Calculated properties

* Sn6GdNa4 [#194]: PBE+U cell volume per atom 28.9 Å^3/atom
* Ga4Te3S [#156], (0001) in-plane biaxial strain of -2%: GW (G₀W₀@PBE) calculated min. direct gap 1.019 eV
* rocksalt GeC [#225], (001) in-plane biaxial strain of -3%: PET-OMat-S (machine-learned potential) frequency of the lowest Γ-point optical mode (negative values denote imaginary frequencies) -245.1 1/cm
* Si2CGe [#6], under an applied pressure of 3 GPa: DFT (PBEsol) unit cell dimension a 5.729 angstrom, cell length b 3.429 angstrom, lattice parameter c 6.089 angstrom, ρ 3.909 g/cm^3, nearest-neighbor distance averaged over all atoms 2.037 angstrom, minimum first-shell distance around Si 1.904 angstrom
* BiSbO4 [#14], (001) in-plane biaxial strain of -1.5%: HSE06@PBE calculated min. direct gap 2.601 eV
* ReMoTe4 [#187]: DFT-LDA DOS at the Fermi level 0.670 states/eV per atom, highest spin moment of any atom 0.000 μB, DOS spin polarization near E_F 13.87 %
* PdPtAsI, sheet, +1% biaxial strain in its plane: PET-OMAD-S (machine-learned potential) elastic strain energy 2.317 meV per atom, average in-plane stress σ_2D (+ tensile, − compressive) 1.063 N/m
* cubic perovskite TiSrO3, under uniaxial strain of -1% in the [110] direction: DFT-LDA elastic strain energy 1.126 meV per atom, uniaxial normal stress (compression negative) -3.162 GPa
* PtVS2Se2, atomically thin sheet, same cell size and shape as SnPtS2Se2: HSE06 hybrid DFT magnetic moment 0.17 μB per atom
* Cu2CoTi [#99], (001) in-plane biaxial strain of +1.5%: DFT-LDA DOS at the Fermi level 0.466 states/eV per atom, average Fermi velocity 3.466 10⁵ m/s
* ZrNbGe2 [Immm]: PET-MAD-S 1.6 (machine-learned potential) ΔE_f -0.42 eV/atom
* Co2CdO3 [#156]: DFT (PBE) (remark: not the ground state) ρ 5.856 g/cm^3, nearest-neighbor distance averaged over all atoms 1.991 angstrom, unit cell dimension a 3.316 angstrom, lattice parameter c 8.286 angstrom, average nearest-neighbor distance at the 4-coordinate Co site 1.975 angstrom
* PbFCl-type BaFI: r2SCAN meta-GGA ΔE_f -3.29 eV/atom
* Co2AgNi [#123]: rSCAN DOS within ~0.2 eV of E_F 0.999 states/eV per atom, DOS spin polarization near E_F -75.07 %, highest spin moment of any atom 2.006 μB
* MgGeNSb [P3m1]: DFT (PBE) compression modulus 49 GPa
* ZnCdS2 [#156]: GLLB-SC calculated min. direct gap 2.684 eV
* Sn6Cu5Au [#164], +1.5% strain along the [0001] axis, no transverse cell relaxation: r2SCAN meta-GGA DOS within ~0.4 eV of E_F 0.313 states/eV per atom, elastic strain energy 1.830 meV per atom, uniaxial normal stress (compression negative) 2.273 GPa
* Au2KBN2 [#139]: PET-OMAD-S (machine-learned potential) frequency of the lowest Γ-point optical mode (negative values denote imaginary frequencies) -166.8 1/cm
* ZnPb2H6 [#139]: DFT (PBEsol) (remark: doubtful) average nearest-neighbor distance at the 2-coordinate Zn site 1.779 angstrom
* Ga2TeS [#166]: PET-MAD-S 1.6 (machine-learned potential) cell volume per atom 21.5 Å^3/atom
* vacancy-ordered double perovskite ZrRb2Cl6 [#225]: r2SCAN meta-GGA cell volume per atom 29.6 Å^3/atom [experimental value: volume = 29.29 Å³/atom (diffraction)]
* Ge2BiSbTe5 [#1], P1 chemical order, 56% hetero-pairs: DFT-LDA (remark: doubtful: it includes the strain energy of another functional's geometry) ΔE vs. Cm order -1.917 meV per atom
* Zn3CdO4 [#6], (001) in-plane biaxial strain of -1.5%: HSE06 hybrid DFT calculated min. direct gap 1.867 eV [experimental value: Zn3CdO4 (alloy, P63mc): band gap = 2.46 eV (film, near-band-edge luminescence)]
* SnSi3 [#160]: DFT (PBE) cell volume per atom 24.0 Å^3/atom
* Cu3Sr2O4Br2 [#139], under uniaxial strain of +0.5% in the [001] direction: vdW-DF magnetic moment 0.00 μB per atom
* InSe, sheet: HSE06 hybrid DFT calculated min. direct gap 2.221 eV
* pyrite-type PtP2, (001) plane strained biaxially by +3%, remaining dimensions unchanged: DFT (PBEsol) frequency of the lowest Γ-point optical mode (negative values denote imaginary frequencies) 116.8 1/cm, average ε_∞ 20.87, long-wavelength index of refraction (isotropic average) 4.568
* AlIn3Y2N6 [#38]: DFT (PBEsol) (remark: doubtful) direction-averaged hole mass m_h (harmonic mean) 0.642 m_e
* face-centered cubic Ru: DFT (PBEsol) (remark: doubtful) ρ 12.57 g/cm^3, nearest-neighbor distance averaged over all atoms 2.663 angstrom [experimental value: Ru (P63/mmc): density = 12.36 g/cm³ (298 K, X-ray)]
* Ba2Al4AsP3 [P21], -0.5% uniaxial strain along [100]: HSE06 hybrid DFT calculated min. direct gap 1.665 eV
* Si5C4Ge [#8]: PET-OMAD-S (machine-learned potential) (remark: without LO-TO splitting) highest Γ-point phonon frequency 806 1/cm
* GaAl2AsSb2 [Imm2], at 6 GPa: MACE-MPA-0 (machine-learned potential) (remark: without LO-TO splitting) highest Γ-point phonon frequency 366 1/cm